Mn3Fe3Pt2Ni4 (space group P2/m) by DFT-PBEsol => cell parameter a 7.463 Å, b 2.651 Å, c lattice constant 7.863 Å, calculated density 10.88 g/cm^3, mean nearest-neighbour distance 2.494 Å, lattice parameter β (conventional cell) 110.1 °
BaSrTiRuO6 (space group F-43m) by AM05 => density of states within about 0.2 eV of the Fermi energy 0.344 states/eV per atom, near-EF spin polarization -28.64 %, highest spin moment of any atom 1.225 Bohr magnetons
AgInSeTe (space group R3m), +2.4% biaxial strain in the (0001) plane, other dimensions held by DFT-r2SCAN => density of states within about 0.2 eV of the Fermi energy 0.259 states/eV per atom, E(ε) − E(0) 11.42 meV atom⁻¹, average in-plane normal stress (+ tensile, − compressive) 2.360 GPa
TeO3 (space group Ama2) by r2SCAN+rVV10 => electron effective mass m* 0.51 m0
Hf2SnV2S10 (space group P-3m1) by r2SCAN+rVV10 => highest spin moment of any atom 1.304 Bohr magnetons
calcite-type NiCO3, +2% uniaxial strain along [1-100] by MACE-MPA-0 (machine-learned potential) (remark: not the ground state) => E(ε) − E(0) 2.367 meV atom⁻¹, σ_uniaxial (tensile > 0) 4.141 GPa
Mn4Ni5 (space group I4/mmm), +3% biaxial strain in the (001) plane by DFT-r2SCAN (remark: not the ground state; doubtful) => V/N 12.5 Å3/atom
Ta2O5 (space group Pbam), -1% uniaxial strain along [100] by HSE06@PBE => calculated lowest direct band-gap energy E_dir 4.878 eV; vs expt.: unstrained Ta2O5 (Amm2): band gap 4.0 eV (powder, diffuse reflectance)
KGaBr6 (space group P1) by DFT-HSE06 => calculated band gap 3.39 eV
Os9O10 (space group P-1) by DFT-HSE06 (remark: doubtful: it includes the strain energy of another functional's geometry) => heat of formation -0.03 eV atom⁻¹
MgPd6Al (space group P4/mmm) by DFT-PBEsol => elastic stiffness coefficient c33 204.3 GPa, elastic stiffness coefficient c44 83.86 GPa, Poisson's ratio (Hill) 0.365, longitudinal acoustic velocity (polycrystalline average) 4.889 km/s, isotropic aggregate VS 2.255 km/s, Debye temperature from elastic constants 309.6 K
BaSrPt2Sn6 (space group Amm2) by HSEsol => V/N 25.7 Å3/atom
SbGa3P4 (space group P3m1) by MS2 (remark: doubtful: it includes the strain energy of another functional's geometry) => heat of formation -0.12 eV atom⁻¹
Sr2Ca2Sb2Se (space group I4/mmm), on the lattice of Sr2Ca2Sb2S by DFT-PBEsol => directional harmonic mean hole mass ⟨1/mh*⟩⁻¹ 0.330 m0
Ru2SiGe (space group P3m1) by optPBE-vdW => heat of formation -0.31 eV atom⁻¹
KSbF6 (space group R-3), on the lattice of KUF6 by HISS => calculated lowest direct band-gap energy E_dir 9.007 eV, elastic stiffness coefficient c11 12.35 GPa, elastic stiffness coefficient c12 11.00 GPa, elastic stiffness coefficient c13 4.39 GPa, elastic stiffness coefficient c33 4.23 GPa, elastic stiffness coefficient c44 5.31 GPa
PbNiO3 (space group Pm-3m) by DFT-PBEsol => K0 183 GPa
Ni3Sn4 (space group C2/m), +4.5% shear strain between [001] and [010] by DFT-HSE06 => density of states within about 0.2 eV of the Fermi energy 0.312 states/eV per atom
FeCo2Pd (space group P4/mmm) by DFT-r2SCAN => net spin moment 1.73 μ_B/atom
ScNiGa5 (space group P4/mmm) by mBEEF => density of states within about 0.2 eV of the Fermi energy 0.354 states/eV per atom
Al2TeSe4 (space group C2/m), on the lattice of Ga2TeSe4 by HSE06+D3 => mean nearest-neighbour distance 2.429 Å, average Al-site bond length (4 nearest neighbors) 2.419 Å
TiCoAl2 (space group P4/mmm) by MACE-MPA-0 (machine-learned potential) (remark: without LO-TO splitting) => ω_max(Γ) 331 cm-1
FeCo3Pt (space group P21/m), +0.75% biaxial strain in the (001) plane by DFT-r2SCAN => density of states within about 0.2 eV of the Fermi energy 0.726 states/eV per atom, near-EF spin polarization -57.37 %, highest spin moment of any atom 2.987 Bohr magnetons
Ba4Se3 (space group R-3m) by DFT-r2SCAN (remark: without LO-TO splitting) => ω_max(Γ) 139 cm-1
Hf2CoSi2 (space group C2/m), +3% biaxial strain in the (001) plane, other dimensions held by DFT-r2SCAN => mean nearest-neighbour distance 2.474 Å, shortest Hf nearest-neighbour distance 2.692 Å, distance from hafnium to the furthest atom in its first coordination sphere 3.468 Å
Hf2TiIrO8 (space group C2/m), -4.5% biaxial strain in the (001) plane by vdW-DF2 => density of states within about 0.4 eV of the Fermi energy 0.377 states/eV per atom, near-EF spin polarization -35.84 %, highest spin moment of any atom 0.590 Bohr magnetons
Al2Si2O7 (space group P21/c) by DFT (LDA) (remark: doubtful) => directional harmonic mean hole mass ⟨1/mh*⟩⁻¹ 2.982 m0
Mg4Hf4Cu3AgIn4 (space group P-43m) by DFT-PBEsol (remark: doubtful) => density of states within about 0.4 eV of the Fermi energy 0.429 states/eV per atom
Rb2Sn2AsBi (space group P3m1) by DFT-r2SCAN (remark: doubtful: the gap is so narrow that the bands may be inverted) => directional harmonic mean hole mass ⟨1/mh*⟩⁻¹ 0.195 m0
Ca2TaO3 (space group Immm), at 8 GPa by DFT-r2SCAN => cell parameter a 3.069 Å, b 4.541 Å, c lattice constant 10.14 Å, calculated density 7.266 g/cm^3, mean nearest-neighbour distance 2.257 Å, shortest Ca nearest-neighbour distance 2.271 Å
W2Pt2AlCu (space group P2_1/m) by DFT-r2SCAN => shortest W nearest-neighbour distance 2.715 Å
MoAu7 (space group P-6m2) by AM05 => density of states within about 0.2 eV of the Fermi energy 0.644 states/eV per atom